hybrid DFT (HSE06) run on Br₈CaPb₃ [P4̄3m] finished: calculated band gap = 3.60 eV
HSE06+D3 run on Br₂Cd₂S [I4̄m2] finished: calculated band gap = 3.05 eV
hybrid DFT (HSE06) run on LiH3As2O7 [C2/m] finished: calculated band gap = 5.73 eV
hybrid DFT (HSE06) run on F₆Rb₂Ti [P3̄m1] finished: calculated band gap = 7.20 eV
hybrid DFT (HSE06) run on PtSnTe [Pca2₁] finished: calculated band gap = 0.17 eV
hybrid DFT (HSE06) run on K₂Li₂Te₄Zr [C2/m] finished: calculated band gap = 0.90 eV
DFT (r2SCAN) run on palmierite-type Ba₃Nb₂O₈ finished: calculated band gap = 5.27 eV
hybrid DFT (HSE06) run on BaCoH₆Na [P4/nmm] finished: calculated band gap = 4.03 eV
hybrid DFT (HSE06) run on F₂OTi [I4cm] finished: calculated band gap = 4.96 eV; vs measured: F2OTi (cubic, Pm-3m): band gap = 2.97 eV (powder, UV-Vis diffuse reflectance)
DFT (r2SCAN) run on ZnNi(CN)4 [P42/mmc] finished: calculated band gap = 3.62 eV
hybrid DFT (HSE06) run on ilmenite MgO₃Sn finished: calculated band gap = 4.60 eV; vs measured: MgO3Sn (phase not stated): optical gap = 3.38 eV (film, direct allowed, spray-deposited from 1:1 Mg:Sn solution, annealed at 500 C, Tauc plot)
hybrid DFT (HSE06) run on BaBr₂F [C2/c] finished: calculated band gap = 3.26 eV
hybrid DFT (HSE06) run on Br₂ClI [P2₁/m] finished: calculated band gap = 2.28 eV
hybrid DFT (HSE06) run on CdSnO3 [R3c] finished: calculated band gap = 2.47 eV; vs measured: CdSnO3 (perovskite): band gap = 3.0 eV
hybrid DFT (HSE06) run on K2Mg2TeO6 [C2/m] finished: calculated band gap = 4.96 eV
HSE06 with spin-orbit coupling run on Rb2Br3ClF2 [I4mm] finished: calculated band gap = 3.06 eV
DFT (r2SCAN) run on AgPb [P6̄m2] finished: calculated band gap = 0.00 eV
DD-r2SCANH with spin-orbit coupling run on H₂PRbS₄ [Fdd2] finished: calculated band gap = 5.17 eV
hybrid DFT (HSE06) run on orthorhombic perovskite GaO₃Pr (remark: 4f levels left out) finished: calculated band gap = 5.49 eV
G0W0 with spin-orbit coupling run on BCdLiS₃ [P6̄] finished: calculated band gap = 2.29 eV
hybrid DFT (HSE06) run on CaNb₂O₄ [Pbcm] finished: calculated band gap = 2.14 eV
hybrid DFT (HSE06) run on HfRaS₃ [I4/mcm] finished: calculated band gap = 1.83 eV
vdW-DF-cx run on Br₅InNa₄ [I4/m] finished: calculated band gap = 2.59 eV
DFT (r2SCAN) run on Cs3LuF6 [Fm-3m] finished: calculated band gap = 5.59 eV
hybrid DFT (HSE06) run on AsF₆In₂Rb [F4̄3m] finished: calculated band gap = 1.67 eV
hybrid DFT (HSE06) run on otavite (CCdO₃) finished: calculated band gap = 4.75 eV
hybrid DFT (HSE06) run on ClSeY [Pmmn] finished: calculated band gap = 3.20 eV
hybrid DFT (HSE06) run on K3VO4 [I-42m] finished: calculated band gap = 5.45 eV
DFT (LDA) run on Ba₂CdIn [Fm3̄m] finished: calculated band gap = 0.00 eV
G0W0 with spin-orbit coupling run on HgKLiS₂ [P3m1] finished: calculated band gap = 2.09 eV
hybrid DFT (HSE06) run on trigonal Bi₂Mg₃ finished: calculated band gap = 0.24 eV; vs measured: Bi2Mg3 (amorphous): optical gap = 0.42 eV (film, annealed at 200 K, 40.4 at.% Bi, optical absorption)
DD-r2SCANH with spin-orbit coupling run on Se₂SnSr [P2₁/m] finished: calculated band gap = 0.96 eV